1. Ge7F16 (Cc): r²SCAN formation energy -2.28 eV/atom
2. La2C (No. 166): r²SCAN formation energy -0.22 eV/atom
3. Ag3AuCd (No. 11): r²SCAN formation energy -0.09 eV/atom
4. Ga2SeO6 (No. 136): r2SCAN+rVV10 formation energy -1.45 eV/atom
5. BiGe2Te4 (No. 12): r2SCAN+rVV10 formation energy -0.04 eV/atom
6. bixbyite Sc2O3: PBE0 formation energy -3.75 eV/atom; vs observed: formation enthalpy = -3.951 eV/atom (298 K)
7. CaAu5 (No. 216): r²SCAN formation energy -0.44 eV/atom
8. Ca3Ga3N5 (No. 2): LDA formation energy -0.96 eV/atom
9. Zr4Pt2N (No. 227): r²SCAN formation energy -1.32 eV/atom
10. ordered AlAs0.5P0.5 (No. 115): HSE06 formation energy -0.67 eV/atom
11. GeC6As2H18Cl4 (No. 14): r2SCAN+rVV10 formation energy -0.33 eV/atom
12. MgPd4Cu (No. 65): r²SCAN formation energy -0.34 eV/atom
13. RbLaMnWO6 (No. 4): r2SCAN+U formation energy -2.68 eV/atom
14. Ag8WSb7S8 (No. 8): r2SCAN+rVV10 formation energy 0.04 eV/atom
15. Ba2BeN2 (No. 139): r²SCAN formation energy -0.86 eV/atom
16. Rb2MgO2 (No. 72): r2SCAN+rVV10 formation energy -1.89 eV/atom
17. YTaPt6 (P4/mmm): r²SCAN formation energy -0.92 eV/atom
18. 6-MnP4 (No. 2): r²SCAN formation energy -0.35 eV/atom
19. CuGePS (No. 160): HSE06 formation energy -0.30 eV/atom
20. Li2SiF6 (No. 225): PBE0 formation energy -3.07 eV/atom; vs observed: Li2SiF6 (P321): formation enthalpy = -704.4 kcal/mol (298 K)
21. B2 ScZn (No. 221): r2SCAN+rVV10 formation energy -0.41 eV/atom; vs observed: formation enthalpy = -83 kJ/mol (298 K, high-temperature direct synthesis calorimetry)
22. AgMg2AlSe4 (I-42m): r²SCAN formation energy -1.11 eV/atom
23. BiMg2FeO6 (R3): r2SCAN+rVV10 formation energy -1.98 eV/atom
24. Rb2Ge2S5 (No. 15): r2SCAN+rVV10 formation energy -0.92 eV/atom
25. KMnAs (No. 129): r2SCAN+rVV10 formation energy -0.69 eV/atom
26. ErBi15Nb16O64 (No. 1): r²SCAN formation energy -2.37 eV/atom
27. Mg2HgTe3 (No. 44): r2SCAN+rVV10 formation energy -0.73 eV/atom
28. Ba4Ti3O10 (No. 42): r²SCAN formation energy -3.37 eV/atom
29. Bi3AsSe3 (No. 11): r2SCAN+rVV10 formation energy -0.27 eV/atom
30. ordered GaSe0.5S2.5 (No. 1): r2SCAN+rVV10 formation energy -0.34 eV/atom
31. Cd2ZnO3 (No. 44): HSE06 formation energy -1.16 eV/atom
32. NaTaN2 (No. 166): r2SCAN+rVV10 formation energy -1.16 eV/atom